DFT results

NaB3H8 in Pmn21
functional: r2SCAN+rVV10
volume: 8.0 Å³/atom
measured: volume 8.70 Å³/atom (173 K, diffraction)

NaTlS2 in Pna2_1
functional: r2SCAN+rVV10
volume: 27.7 Å³/atom